Calculated properties

formula & symmetry & case & theory & remark & result & measured \\
\hline
PdSi & P4/nmm & - & LDA & - & mean density of states in a window of roughly ±0.2 eV centred on E$_{F}$ 0.248 states/eV per atom; Fermi-surface average of v$_{F}$ 7.121 10⁵ m/s & - \\
Ga$_{2}$NP & R3m, #160 & - & LDA & - & mean density of states in a window of roughly ±0.2 eV centred on E$_{F}$ 0.078 states/eV per atom & - \\
ordered Hf$_{0.5}$Ti$_{0.5}$N (1 1 0) & P4/mmm, #123 & 6.6 Å film & PBE & - & mean density of states in a window of roughly ±0.2 eV centred on E$_{F}$ 0.420 states/eV per atom & - \\
Ta$_{2}$VC$_{3}$ & Immm, #71 & - & r2SCAN & - & mean density of states in a window of roughly ±0.2 eV centred on E$_{F}$ 0.410 states/eV per atom & - \\
PdNiGe$_{2}$ (0 1 0) & P2$_{1}$/m, #11 & 7.0 Å film & PBE & doubtful & mean density of states in a window of roughly ±0.2 eV centred on E$_{F}$ 0.410 states/eV per atom & - \\
CoI$_{2}$ & P$\bar{3}$m1, #164 & - & LDA (VWN) & - & mean density of states in a window of roughly ±0.2 eV centred on E$_{F}$ 0.885 states/eV per atom; Fermi-surface average of v$_{F}$ 2.300 10⁵ m/s; spin polarization near E$_{F}$ 86.93 %; highest spin moment of any atom 0.871 Bohr magnetons & - \\
Fe$_{2}$O$_{3}$ (10$\bar{1}$1) & R$\bar{3}$c, #167 & 7.8 Å film & PBEsol & - & mean density of states in a window of roughly ±0.2 eV centred on E$_{F}$ 0.650 states/eV per atom; spin polarization near E$_{F}$ -56.66 %; highest spin moment of any atom 2.589 Bohr magnetons & - \\
TaNbCN (11$\bar{2}$0) & P3m1, #156 & 4.5 Å film & LDA & - & mean density of states in a window of roughly ±0.2 eV centred on E$_{F}$ 0.641 states/eV per atom & - \\
PdAuSn6Bi2 & P2 & (001) surface, 5.9 Å film & PBEsol & doubtful & mean density of states in a window of roughly ±0.2 eV centred on E$_{F}$ 0.529 states/eV per atom & - \\
Sr2N & R-3m & (11-20) surface, 3.8 Å film & LDA & doubtful: the average over energy may be far from the value at the Fermi level itself, and can even change the other way & mean density of states in a window of roughly ±0.2 eV centred on E$_{F}$ 0.389 states/eV per atom & - \\
AuAg (11$\bar{2}$0) & R$\bar{3}$m, #166 & 5.7 Å film & vdW-DF & - & mean density of states in a window of roughly ±0.2 eV centred on E$_{F}$ 0.308 states/eV per atom & - \\
L10 NiZn & P4/mmm, #123 & - & PBE & - & mean density of states in a window of roughly ±0.2 eV centred on E$_{F}$ 0.312 states/eV per atom & - \\
TaS2 & R-3m & - & LDA & - & mean density of states in a window of roughly ±0.2 eV centred on E$_{F}$ 0.486 states/eV per atom & - \\
Hf3S2Se2Te2 & C2/m & - & r2SCAN+D3(BJ) & - & mean density of states in a window of roughly ±0.2 eV centred on E$_{F}$ 0.103 states/eV per atom & - \\
Ti$_{2}$HfCN$_{2}$ (10$\bar{1}$0) & P$\bar{3}$m1, #164 & 5.4 Å film & PBEsol & - & mean density of states in a window of roughly ±0.2 eV centred on E$_{F}$ 0.534 states/eV per atom & - \\
B2 RuAl (1 1 0) & - & 17.0 Å film & PBEsol & - & mean density of states in a window of roughly ±0.2 eV centred on E$_{F}$ 0.872 states/eV per atom & - \\
TaGa$_{2}$Al & - & (100)-oriented film, about 8 Å thick & MS2 & - & mean density of states in a window of roughly ±0.2 eV centred on E$_{F}$ 0.484 states/eV per atom & - \\
Ag$_{2}$CuAl (11$\bar{2}$0) & P3m1, #156 & 7.1 Å film & PBE & doubtful & mean density of states in a window of roughly ±0.2 eV centred on E$_{F}$ 0.267 states/eV per atom & - \\
CoV2Se4 & C2/m & - & PBEsol & - & mean density of states in a window of roughly ±0.2 eV centred on E$_{F}$ 0.721 states/eV per atom & - \\
Co (0 0 1) & Fm$\bar{3}$m, #225 & 3.5 Å film & PBEsol & - & mean density of states in a window of roughly ±0.2 eV centred on E$_{F}$ 1.252 states/eV per atom; spin polarization near E$_{F}$ -74.38 %; highest spin moment of any atom 1.750 Bohr magnetons & - \\
SrCo$_{2}$As$_{2}$ (1 0 1) & I4/mmm, #139 & 3.8 Å film & AM05 & - & mean density of states in a window of roughly ±0.2 eV centred on E$_{F}$ 0.943 states/eV per atom; spin polarization near E$_{F}$ -59.67 %; highest spin moment of any atom 0.837 Bohr magnetons & - \\
MgMnN2 & I-42d & (110) surface, 8.0 Å film & RPBE & doubtful & mean density of states in a window of roughly ±0.2 eV centred on E$_{F}$ 0.682 states/eV per atom & - \\
NiAs-type CrSb & - & - & PBE & - & mean density of states in a window of roughly ±0.2 eV centred on E$_{F}$ 0.564 states/eV per atom; Fermi-surface average of v$_{F}$ 4.629 10⁵ m/s; spin polarization near E$_{F}$ 30.54 %; highest spin moment of any atom 2.655 Bohr magnetons & ordered moment = 2.5 μB (for Cr, 5 K, neutron powder diffraction) \\
HfTiSi2 & R-3m & (11-20) surface, 5.7 Å film & PBEsol & - & mean density of states in a window of roughly ±0.2 eV centred on E$_{F}$ 0.823 states/eV per atom & - \\
PtNi$_{3}$ & - & (111)-oriented film, about 8 Å thick, with Fe for the outermost Pt & r2SCAN & - & mean density of states in a window of roughly ±0.2 eV centred on E$_{F}$ 0.758 states/eV per atom; spin polarization near E$_{F}$ -59.29 %; highest spin moment of any atom 3.339 Bohr magnetons & - \\
MoP & P-6m2 & (11-20) surface, 4.8 Å film & PBE & - & mean density of states in a window of roughly ±0.2 eV centred on E$_{F}$ 0.397 states/eV per atom & - \\
HfSTe & P3m1, #156 & 2D sheet, 1 layer & rVV10 & - & mean density of states in a window of roughly ±0.2 eV centred on E$_{F}$ 0.224 states/eV per atom & - \\
Ta$_{2}$NbTe$_{6}$ (0 1 0) & C2/m, #12 & 7.2 Å film & r2SCAN & - & mean density of states in a window of roughly ±0.2 eV centred on E$_{F}$ 0.515 states/eV per atom & - \\
SnP3 & R-3m & (10-11) surface, 16.3 Å film & PBE+D3 & - & mean density of states in a window of roughly ±0.2 eV centred on E$_{F}$ 0.187 states/eV per atom & - \\
Nb$_{3}$Se$_{2}$S$_{4}$ & P1, #1 & 2D sheet, 2 layers & PBE+D3(BJ) & - & mean density of states in a window of roughly ±0.2 eV centred on E$_{F}$ 0.851 states/eV per atom & - \\
ordered Hf$_{0.5}$Zr$_{0.5}$N (0 0 1) & I4$_{1}$/amd, #141 & 4.5 Å film & PBEsol & - & mean density of states in a window of roughly ±0.2 eV centred on E$_{F}$ 0.488 states/eV per atom & - \\
tetragonal LaC$_{2}$ (0 0 1) & I4/mmm, #139 & 9.8 Å film & r2SCAN & - & mean density of states in a window of roughly ±0.2 eV centred on E$_{F}$ 0.383 states/eV per atom & - \\